compound, symmetry, case, method, formation energy per atom [eV/atom], experiment
KInCr2O8, R-3, -, r²SCAN, -1.9, -
TmAgTe2, P3m1, -, r²SCAN, -1.0, -
Ag2ZnSnTe3Se, Cm, -, r²SCAN+rVV10, -0.3, -
Sc3TaN4, Pm-3m, -, r²SCAN, -2.0, -
NaTaN2, Cm, -, HSE, -1.0, -
Al8BiAs7, F-43m, -, r²SCAN, -0.5, -
TiV2O7, Pa-3, -, GGA-PBEsol, -2.6, -
PdSbSe, P213, -, GGA-PBEsol, -0.4, -
wurtz-stannite Li2CdSnS4, -, -, HSE, -1.0, -
CaSn2P2, P63/mmc, -, r²SCAN+rVV10, -0.6, -
orthorhombic lutetium molybdate, -, -, HSE, -2.6, -
Y5Ag2Bi, I4/mcm, -, r²SCAN, -0.4, -
chalcopyrite silver aluminum sulfide, I-42d, -, HSE, -0.9, -
DyRuGa3, Pm-3m, -, r²SCAN, -0.6, -
Sr2Mn(CO3)F5, P21/c, -, r²SCAN+U, -3.1, -
CdAlSbSe, R3m, -, HSE, -0.5, -
BiScO4, P21212, -, HSE, -2.0, -
WRu4Ga3, Im-3m, -, r²SCAN, -0.3, -
alpha-BaSn(PO4)2, -, -, r²SCAN, -2.6, -
Li3LuBr6, C2, -, r²SCAN, -1.9, -
Tb2MgNi2, P4/mbm, -, vdW-DF-cx, -0.4, -
berlinite (aluminum phosphate), -, -, r²SCAN, -2.9, "formation enthalpy -1734 kJ/mol, or -2.995 eV/atom (298.15 K, HF solution calorimetry of Juza et al.)"
YZrNi2P2, P63/mmc, -, r²SCAN, -1.3, -
orthorhombic lanthanum indate, Pnma, spin-paired calculation, r²SCAN, -2.8, -
US2O9, P-1, -, r²SCAN+rVV10, -2.0, -
Mg2CdZnSe4, I-42m, -, r²SCAN+rVV10, -1.1, -
Rb2MnCl6, Fm-3m, -, r²SCAN, -1.7, -
BiCuSe, Pmn21, -, r²SCAN, -0.1, -
Ba4ZrNb9O18, I4/mmm, -, r²SCAN, -2.9, -
LiAlTe2 (lithium aluminum telluride), I-42d, -, r²SCAN, -0.9, -
Ba3In, Pnma, -, r²SCAN, -0.3, -
Rb2K12Se7, R-3, -, r²SCAN, -1.3, -